When α-stannous selenide (Pnma) is calculated with r²SCAN+rVV10, the elastic constant C33 is 34.7 GPa, the elastic constant C44 is 35.8 GPa and the elastic constant C66 is 18.7 GPa. When tetragonal strontium acetylide is calculated with PBE0, the calculated band gap is 3.71 eV. When marcasite-type osmium diphosphide (Pnnm) is calculated with optB86b-vdW, the formation energy is -0.54 eV/atom. Experimentally, it has a formation enthalpy of -31.5 kcal/mol (298 K). When EuB$_{6}$ (europium hexaboride) (Pm-3m) is calculated with PBEsol, the net magnetic moment is 0.97 μB/atom. In experiments on EuB6 (Pm-3m), the saturation moment per atom is 1 μB (cubic hexaboride). We ran SCAN on CuHg(SeO$_{3}$)$_{2}$ (P2$_{1}$/c) and found that its lattice constant a is 7.557 Å, its lattice constant b is 10.443 Å, its lattice constant c is 7.478 Å and its cell angle β is 94.68 degrees. When orthorhombic Sb2Se3 (Pnma) is calculated with HSE06, corrected for spin-orbit coupling, the calculated least direct gap is 1.45 eV. When Sb2Se3 (Pnma) is measured, the smallest direct gap is 1.17 eV (orthorhombic, 298 K). We ran r²SCAN-L on ZnAs (zinc monoarsenide) (Pbca) and found that its lattice constant a is 5.717 Å, its lattice constant b is 7.240 Å and its lattice constant c is 7.570 Å. Experiment gives it a = 5.673, b = 7.275, c = 7.557 Å (300 K, diffraction, on the paper's own axes). We ran SCAN on Hg$_{3}$AsS$_{4}$Br (P6$_{3}$mc) and found that its calculated band gap is 1.79 eV. Experimentally, it has an optical gap of 2.43 eV (taken as an indirect gap, at room temperature, from a Tauc plot of absorption, on a single crystal). When double perovskite Ba2MgWO6 (Fm-3m) is calculated with r2SCAN, the calculated band gap is 3.30 eV. When alpha-strontium metatantalate is calculated with HSE06, the calculated band gap is 4.86 eV. As measured, it has a band gap of 4.4 eV (powder, diffuse-reflection absorption spectroscopy). We ran LAK on delta-caesium lead triiodide (Pnma) and found that its lattice constant a is 10.679 Å, its lattice constant b is 4.941 Å and its lattice constant c is 18.074 Å. In the lab, it shows a = 10.45, b = 4.796, c = 17.76 Å (295 K, diffraction, on the paper's own axes). We ran vdW-DF2 on C15 HfV2 (Fd-3m) and found that its formation energy is 0.03 eV/atom. When Nb$_{2}$AlC MAX phase (P6$_{3}$/mmc) is calculated with PBE (remark: the same as without the splitting, since it is a metal in PBE), the highest phonon at Γ with LO-TO splitting is 633 cm⁻¹. When NaAsS$_{2}$ (P2$_{1}$/c) is calculated with LAK, the volume is 23.9 Å³/atom. Experimentally, NaAsS2 (P21/c) has a volume of 23.13 Å³/atom (diffraction). We ran revPBE+D3 on Pd (palladium) and found that its longitudinal speed of sound is 4.77 km/s, its transverse speed of sound is 2.15 km/s and its Debye temperature is 293 K. As measured, Pd (Fm-3m) has a longitudinal speed of sound of 4540 m/s (fcc, 293 K), a transverse speed of sound of 1900 m/s, or 1.9 km/s (fcc) and a Debye temperature of 274 K (low-temperature value). We ran r²SCAN+rVV10 on K2WO4 (C2/m) and found that its volume is 17.8 Å³/atom. In experiments on K2WO4 (C2/m), the volume is 18.36 Å³/atom (diffraction). When Bi₂ZnB₂O₇ (Pba2, orthorhombic) is calculated with r²SCAN+D4, the elastic constant C33 is 184 GPa, the elastic constant C44 is 61.2 GPa and the elastic constant C66 is 49.1 GPa. We ran r²SCAN+rVV10, corrected for spin-orbit coupling on Pt$_{2}$B (P6$_{3}$/mmc) and found that its formation energy is -0.16 eV/atom. When titanium tin carbide MAX phase is calculated with r²SCAN+rVV10, the lattice constant a is 3.155 Å and the lattice constant c is 13.696 Å. Experimentally, it has a = 3.164, c = 13.69 Å (211 MAX phase, hexagonal, powder, 300 K, synchrotron XRD). We ran PBE+D3 on GdC2 (I4/mmm) and found that its volume is 14.1 Å³/atom. When titanium aluminium carbide 312 MAX phase is calculated with vdW-DF-cx, the longitudinal speed of sound is 8.93 km/s, the transverse speed of sound is 5.56 km/s and the Debye temperature is 785 K. Measurements on it find a longitudinal speed of sound of 8.88 km/s (312 MAX phase), a transverse speed of sound of 5.44 km/s (polycrystal, ultrasonic pulse-echo) and a Debye temperature of 758 K (polycrystal, from elastic constants, ultrasonic pulse-echo). We ran PBEsol on NdVO$_{4}$ (neodymium orthovanadate) (I4$_{1}$/amd) (remark: 4f levels left out) and found that its calculated band gap is 2.97 eV. Measurements on it find an optical gap of 3.72 eV (zircon, single crystal, 298 K, direct, from Urbach-edge fit, optical absorption). We ran MS2 on half-Heusler titanium cobalt antimonide and found that its longitudinal speed of sound is 5.94 km/s, its transverse speed of sound is 3.35 km/s and its Debye temperature is 434 K. As measured, it has a longitudinal speed of sound of 5.691 km/s (half-Heusler, ceramic), a transverse speed of sound of 3.23 km/s (half-Heusler, ceramic) and a Debye temperature of 416 K (polycrystal, from elastic constants, from speeds of sound). We ran r²SCAN+D4 on α-caesium chloride and found that its elastic constant C33 is 38.1 GPa, its elastic constant C44 is 9.8 GPa and its elastic constant C66 is 9.8 GPa. Experimentally, it has a C44 of 8 GPa (CsCl structure, single crystal, 298 K, adiabatic, ultrasonic).